Simulation summary

| compound | space group | experiment | theory | calculated band gap [eV] |
|---|---|---|---|---|
| 3R-copper aluminum oxide | - | - | an optimally tuned hybrid with spin-orbit coupling | 4.0 |
| YbMnSb₂ | P4/nmm, tetragonal | - | DFT (r2SCAN) | 0.0 |
| ThMnSiO | P4/nmm, tetragonal | - | DFT (r2SCAN) | 0.0 |
| ZnGa₂SiSb₄ | I-4, tetragonal | - | HSE06+D3 | 0.7 |
| BaCuSF | P4/nmm | band gap = 3.2 eV (P4/nmm, 298 K, bulk, undoped) | hybrid DFT (HSE06) | 2.8 |
| SrEuRu₄Ge₄ | P4/mmm, tetragonal | - | DFT (r2SCAN) | 0.0 |
| tetradymite-type Bi₂TeSe₂ | - | Bi2TeSe2 (alloy, R-3m): band gap = 0.25 eV (ARPES at 10-80 K) | r2SCAN+D4 | 1.0 |
| GeF₂ (germanium difluoride) | Pbcn, orthorhombic | - | hybrid DFT (HSE06) | 4.9 |